Calculated properties

We ran MACE-MPA-0 (machine-learned potential) on AuCu3-type YSn3 (Pm-3m) and found that its volume per atom is 26 Å³/atom.
We ran rigid-ion Morse (force field) on Ca2SnO4 (Pbam) and found that its volume per atom is 13 Å³/atom. Measurements on Ca2SnO4 (Pbam) find a volume of 13.02 Å³/atom (diffraction).
When SnPb5S5Se (Pm, monoclinic) is calculated with PBEsol, the volume per atom is 26 Å³/atom.
We ran r2SCAN on the Mn-Pd-Ag compound MnPd2Ag (P4/mmm, tetragonal) (P = 16 GPa) and found that its volume per atom is 14 Å³/atom.
We ran HSE06 on ordered Sr0.5Ca0.5F2 (P4/mmm, tetragonal) (-1% (001) biaxial strain) and found that its volume per atom is 15 Å³/atom.
When ordered Pd4Te0.5Se0.5 (C2, monoclinic) is calculated with PBEsol, the volume per atom is 16 Å³/atom.
When UCd2P2O10 (C2/m) is calculated with PBEsol+U, the volume per atom is 14 Å³/atom.
We ran PET-OMat-S (machine-learned potential) on mercury sulfide (HgS) (P3m1, trigonal) and found that its volume per atom is 27 Å³/atom. As measured, HgS (F-43m) has a volume of 25.05 Å³/atom (diffraction).
We ran PBEsol on Sc4TeSe5 (C2) (+1.2% uniaxial strain along [100]) and found that its volume per atom is 25 Å³/atom.
When FePd7 (Fm-3m) (+1.5% biaxial strain in the (110) plane) is calculated with MEAM (force field), the volume per atom is 15 Å³/atom.
When PbGe3Te4 (R3m, rhombohedral) is calculated with PBEsol, the volume per atom is 29 Å³/atom.
We ran r2SCAN on Ba2SnBi2 (Cmc21) and found that its volume per atom is 41 Å³/atom.
We ran AM05 on the Zr-V compound ZrV3 (P4/nmm, tetragonal) and found that its volume per atom is 15 Å³/atom.
We ran PBEsol on Nb3VCr2Co2 (Cmcm) and found that its volume per atom is 13 Å³/atom.
We ran OFR2 on cadmium gold phosphide (CdAu5P) (P4/mmm, tetragonal) and found that its volume per atom is 18 Å³/atom.
When GaB4AsSb4 (R3m) is calculated with PET-OMAD-S (machine-learned potential), the volume per atom is 19 Å³/atom.
When cesium indium hydride (Cs2InH5) (P4/mmm, tetragonal) is calculated with SevenNet-l3i5 (machine-learned potential), the volume per atom is 23 Å³/atom.
We ran r2SCAN on Pd2NiSn (P4/nmm) and found that its volume per atom is 15 Å³/atom.
We ran HSE06+D3 on Sn2ZrS2Se4 (Cm, monoclinic) (P = 4 GPa) and found that its volume per atom is 23 Å³/atom.
We ran r2SCAN on AlMn2B2 MAB phase (-1% [001] uniaxial strain) and found that its volume per atom is 9 Å³/atom. In the lab, unstrained AlMn2B2 (Cmmm) shows a volume of 9.35 Å³/atom (diffraction).
We ran SCAN+rVV10 on scandium indium sulfide (ScInS2) (R-3m, rhombohedral) and found that its volume per atom is 22 Å³/atom.
We ran MACE-MPA-0 (machine-learned potential) on barium platinum nickel antimonide (Ba2PtNiSb2) (P-6m2, hexagonal) and found that its volume per atom is 29 Å³/atom.
When Ti2MoWAg6Al6 (Fmmm) (-1.2% uniaxial strain along [010]) is calculated with PBEsol, the volume per atom is 16 Å³/atom.
When A15 Ta is calculated with OFR2, the volume per atom is 18 Å³/atom. As measured, Ta (P-421m) has a volume of 18.44 Å³/atom (295 K, diffraction).
We ran GAM on MgHg2STe2 (I-4m2, tetragonal) (-0.5% (110) biaxial strain) and found that its volume per atom is 34 Å³/atom.
We ran PBEsol on strontium sodium gold oxide (Sr2NaAuO4) (P4/mmm, tetragonal) and found that its volume per atom is 15 Å³/atom.
When CsIF2 (P6_3/mmc, hexagonal) is calculated with r2SCAN, the volume per atom is 33 Å³/atom.
We ran MACE-MPA-0 (machine-learned potential) on calcium scandium silver sulfide (Ca2ScAgS4) (P2/m, monoclinic) and found that its volume per atom is 21 Å³/atom.
We ran PBEsol+D3(BJ) on C4F6 (R-3m, rhombohedral) and found that its volume per atom is 12 Å³/atom.
When barium lutetium silver sulfide (BaLuAgS3) (Cmcm, orthorhombic) (-1% (001) biaxial strain) is calculated with PBEsol, the volume per atom is 22 Å³/atom.
When zinc germanide (Zn2Ge3) (C2/m, monoclinic) is calculated with HSE06, the volume per atom is 18 Å³/atom.
We ran PBEsol on the Re-Ir-Ni-Ga compound Re2IrNi3Ga2 (P-4m2, tetragonal) and found that its volume per atom is 13 Å³/atom.